First-principles data

MgCdHgS3 [P-4m2]
functional: DFT-PBEsol
remark: doubtful
mean electronic dielectric constant ε∞: 6.496
κl,avg (300 K): 2.476 W m-1 K-1
phonon thermal conductivity κph in the plane normal to c at 300 K: 3.148 W m-1 K-1
phonon thermal conductivity along the c-axis at 300 K: 1.133 W m-1 K-1
lattice thermal conductivity (κxx + κyy + κzz)/3 at 300 K with one isotope per element: 2.518 W m-1 K-1
orientationally averaged refractive index in the long-wavelength limit: 2.549

ordered Mg0.6Cd0.4O [C2/m]
functional: DFT-PBEsol
lowest zone-centre optic mode frequency (negative when imaginary): 117.2 cm-1
κl,avg (300 K): 5.581 W m-1 K-1
lattice thermal conductivity (κxx + κyy + κzz)/3 at 300 K with one isotope per element: 5.644 W m-1 K-1

ZrSnO4 [Cmmm], (1+1) SL
functional: DFT-HSE06
theoretical electronic band gap: 3.91 eV

V6GeAs [Pm-3]
functional: PET-OMat-S (machine-learned potential)
remark: without LO-TO splitting
maximum zone-center phonon frequency (no LO-TO splitting): 262 cm-1

ordered In0.25Al0.75P [Pmm2]
functional: HISS
volume per atom: 21.4 A^3/atom

Hf2Mo [P-3m1]
functional: DFT (LDA)
remark: doubtful: it includes the strain energy of another functional's geometry
formation energy per atom: 0.03 eV per atom

SrAuZn2Sn [I4mm]
functional: DFT-r2SCAN
DOS near EF (about ±0.2 eV): 0.334 states/eV per atom

ZnCd4S4Te [I-4]
functional: DFT-HSE06
volume per atom: 25.9 A^3/atom

Rb3KO2 [P-4m2]
functional: TASK
direction-averaged hole mass mh (harmonic mean): 3.702 m0

CaSnS2 [P4/mmm], -3% (001) biaxial strain
functional: optB88-vdW
volume per atom: 22.9 A^3/atom

VPd2Pt [P4/mmm]
functional: SevenNet-l3i5 (machine-learned potential)
lowest zone-centre optic mode frequency (negative when imaginary): 58.03 cm-1

1T-HfSe2 [P-3m1], +5.4% shear strain between [1-100] and [11-20]
functional: DFT (LDA)
remark: doubtful: the gap is so narrow that the bands may be crossed or inverted
theoretical minimum vertical band gap: 0.934 eV
observed: unstrained HfSe2 (1T, P-3m1): smallest direct gap = 2.02 eV (reflectivity)

In3AlP2N2 [Pmm2]
functional: r2SCAN+SOC
remark: doubtful: it includes the strain energy of another functional's geometry
formation energy per atom: -0.27 eV per atom

NiCuAg3 [Cm]
functional: DFT-r2SCAN
remark: without LO-TO splitting
maximum zone-center phonon frequency (no LO-TO splitting): 197 cm-1

BaTa2S6 [P-31m]
functional: DFT (LDA)
lowest zone-centre optic mode frequency (negative when imaginary): -55.79 cm-1

CrFe2Pd2 [I4/mmm], under 1.5 GPa pressure
functional: PBEsol+SOC
remark: doubtful
magnitude of the largest atomic orbital magnetic moment: 0.063 Bohr magnetons

ScIrRhGa [F-43m], fixed ScIrCoGa cell
functional: DFT-r2SCAN
remark: without LO-TO splitting
maximum zone-center phonon frequency (no LO-TO splitting): 305 cm-1

LaZn5P [P4/mmm], fixed LaPd5P cell
functional: HISS+SOC
theoretical electronic band gap: 0.00 eV

Cs4PdPtH4 [Cmmm]
functional: optB88-vdW
formation energy per atom: -0.36 eV per atom

BaSr2O3 [P-3m1]
functional: DFT-PBEsol
volume per atom: 18.1 A^3/atom

Ba2OsBiO6 [R-3], uniaxial [1-100] strain of -0.75%
functional: B3LYP
remark: not the ground state
maximum site-projected spin moment: 1.687 Bohr magnetons

SbB3As4 [P-4m2]
functional: DFT-HSE06
lowest zone-centre optic mode frequency (negative when imaginary): -61.78 cm-1

Zr4CN3 [Pm]
functional: DFT-PBEsol
volume per atom: 13.6 A^3/atom

Sr2ZnAlIn2 [P1]
functional: DFT-PBEsol
volume per atom: 26.0 A^3/atom